Calculated properties

[PBEsol] Cr4Fe5 in I4/mmm, no. 139, (110)-oriented surface, film thickness 11.8 Å: mean density of states in a window of roughly ±0.2 eV centred on EF = 1.055 states/eV per atom, spin polarization P close to the Fermi level = 3.52 %, largest atomic spin magnetic moment = 2.418 μ_B
[PBEsol] Ga6AlAs4Sb3 in Cm, no. 8, neutral gallium on the arsenic site (site 1 of 4), supercell of 42 atoms (remark: doubtful: the moment doesn't fit the electron count, so bands are partly filled on this k-mesh): total magnetic moment per cell = 0.743 μ_B, largest atomic spin magnetic moment = 0.071 μ_B
[r²SCAN+rVV10] Cs2CuMnCl6 in I4/mmm, no. 139, (100)-oriented surface, film thickness 7.2 Å: largest atomic spin magnetic moment = 3.986 μ_B
[N12-SX] SrCuSeF in P4/nmm, (100) surface, 4.0 Å film: calculated electronic band gap = 1.82 eV; vs observed: SrCuSeF (P4/nmm): band gap = 2.8 eV (film, UV-vis-NIR optical transmission)